Calculated properties

Q: What does r2SCAN give for SnCaO3 (Imma, no. 74)?
A: The modulus of rigidity is 81.3 GPa, the modulus of elasticity in tension is 210 GPa, the Poisson's ratio is 0.29, the density is 5.49 g/cm3, the bulk modulus (K) is 167 GPa and the universal anisotropy index A^U is 0.14.
In the lab, SnCaO3 (Pnma) shows a shear modulus of 88 GPa (powder, ultrasonic interferometry) and a bulk modulus of 163 GPa (high-pressure diffraction). In the lab, SnCaO3 (perovskite type, Pnma) shows a density of 5.572 g/cm³ (X-ray cell volume).